First-principles data

According to r²SCAN+rVV10, CuAl2-type Fe₂B has a density of states within about 0.4 eV of the Fermi energy of 0.462 states/eV per atom, a DOS spin polarization near EF of -44.22 % and a largest local spin magnetic moment μ_spin of 2.495 μ_B. Experimentally, it has an ordered moment of 1.9 μB (tetragonal CuAl2-type, for Fe).
At the r²SCAN+rVV10 level, a sheet of NiCl2 [P63mc] (3 layers) shows an electron affinity of 5.00 eV.